{"formula": "CdBa2S3", "sg": "Pnma", "case": "substitutional P impurity at the S site (site 1 of 3), 1 in every 24 substituted", "xc": "r2SCAN", "calculated max. energy gap near E_F [eV]": 1.531, "calculated energy of the lowest unoccupied state relative to the highest occupied state [eV]": 0.861}
{"formula": "chalcopyrite GaAgS2", "sg": "I-42d", "case": "substitutional Pt impurity at the Ag site, 25% Pt-doped", "xc": "HSE06", "calculated max. energy gap near E_F [eV]": 1.137, "calculated energy of the lowest unoccupied state relative to the highest occupied state [eV]": 1.137, "net spin magnetisation per cell [μB]": 1, "maximum site-projected spin moment [μB]": 0.588, "experiment": "undoped GaAgS2 (I-42d): band gap 2.73 eV (direct)"}
{"formula": "NiCuSrF6", "sg": "C2", "case": "neutral native Cu interstitial, 27-atom supercell", "xc": "HSE06", "calculated max. energy gap near E_F [eV]": 1.845, "calculated energy of the lowest unoccupied state relative to the highest occupied state [eV]": 0.245, "net spin magnetisation per cell [μB]": 8, "maximum site-projected spin moment [μB]": 1.788}
{"formula": "palmierite-type V2Sr3O8", "case": "substitutional Al impurity at the vanadium site, 12.5% Al-doped", "xc": "DD-r2SCANH", "remark": "doubtful: the cell's symmetry or starting geometry may have kept it from a lower structure", "calculated max. energy gap near E_F [eV]": 3.584, "calculated energy of the lowest unoccupied state relative to the highest occupied state [eV]": 2.242, "maximum site-projected spin moment [μB]": 0.499, "experiment": "undoped V2Sr3O8 (R-3m): band gap 3.45 eV (powder, 295 K, UV-visible diffuse reflectance)"}
{"formula": "reidite (ZrSiO4)", "xc": "GW (G0W0@r2SCAN)", "calculated max. energy gap near E_F [eV]": 6.366, "calculated energy of the lowest unoccupied state relative to the highest occupied state [eV]": 6.366, "experiment": "ZrSiO4 (phase not stated): band gap 6.5 eV (approximate)"}
{"formula": "IrSF", "sg": "R3m", "case": "Sb substituting for S, 1 in 16", "xc": "r2SCAN+rVV10", "calculated max. energy gap near E_F [eV]": 1.223, "calculated energy of the lowest unoccupied state relative to the highest occupied state [eV]": 0.000}
{"formula": "CrZn2MgN4", "sg": "Pmn21", "case": "substitutional Ga impurity at the Zn site, 1 in every 8 substituted", "xc": "LC-ωPBE", "remark": "doubtful", "calculated max. energy gap near E_F [eV]": 6.396}
{"formula": "Mg2Ba3As4", "sg": "C2/m", "case": "substitutional Sr impurity at the Ba site (6-fold site), 1 in every 12 substituted", "xc": "HSE06", "calculated max. energy gap near E_F [eV]": 0.258, "calculated energy of the lowest unoccupied state relative to the highest occupied state [eV]": 0.258}
{"formula": "CrCdF6", "sg": "R-3", "case": "neutral H interstitial, 32-atom supercell", "xc": "r2SCAN", "calculated max. energy gap near E_F [eV]": 1.573, "calculated energy of the lowest unoccupied state relative to the highest occupied state [eV]": 0.000}
{"formula": "Pt2HfS6", "sg": "R-3", "case": "substitutional Bi impurity at the Hf site, 1 in every 4 substituted", "xc": "revPBE0", "remark": "doubtful", "calculated max. energy gap near E_F [eV]": 1.252, "calculated energy of the lowest unoccupied state relative to the highest occupied state [eV]": 1.252, "net spin magnetisation per cell [μB]": 1}
{"formula": "2H-MoS2", "xc": "HSE06", "calculated max. energy gap near E_F [eV]": 1.494, "calculated energy of the lowest unoccupied state relative to the highest occupied state [eV]": 1.494}
{"formula": "WCaO4", "sg": "C2/c", "xc": "DD-r2SCANH", "calculated max. energy gap near E_F [eV]": 6.711, "calculated energy of the lowest unoccupied state relative to the highest occupied state [eV]": 6.711}
{"formula": "Al2GaAs3", "sg": "Pm", "xc": "r2SCAN", "calculated max. energy gap near E_F [eV]": 1.770, "calculated energy of the lowest unoccupied state relative to the highest occupied state [eV]": 1.770}
{"formula": "Ga3Sc2YN6", "sg": "C2/m", "case": "neutral Ga vacancy (site 1 of 2), 36-atom supercell", "xc": "HSE06", "calculated max. energy gap near E_F [eV]": 1.855, "calculated energy of the lowest unoccupied state relative to the highest occupied state [eV]": 0.000, "maximum site-projected spin moment [μB]": 0.409}
{"formula": "MnCdBr4", "sg": "R-3m", "xc": "rev-vdW-DF2", "calculated max. energy gap near E_F [eV]": 1.465, "calculated energy of the lowest unoccupied state relative to the highest occupied state [eV]": 1.465}
{"formula": "Ga3InP2As2", "sg": "Amm2", "xc": "PBEsol", "calculated max. energy gap near E_F [eV]": 0.488, "calculated energy of the lowest unoccupied state relative to the highest occupied state [eV]": 0.488}